Computed values

Pd₈InB [No. 148] was studied in DFT (r2SCAN), where its density equals 11.03 g/cm³, its energy above competing phases equals 20 meV/atom, its cohesive energy equals 4.47 eV/atom and its states at Fermi level equals 0.36 per eV per atom.
Within DFT (r2SCAN), CuCd2GaS4 [P2] is found to have a density of 4.62 g/cm³, an energy above competing phases of 50 meV/atom and a cohesive energy of 3.29 eV/atom.
ZrNb₂C₂ [No. 70] was studied in DFT (r2SCAN), where its shear modulus equals 93 GPa and its Young's modulus equals 242 GPa.
cubic Ag₃PO₄ was studied in DFT (r2SCAN), where its volume equals 14 Å³ per atom. As measured, it has a volume of 13.68 Å³/atom (diffraction).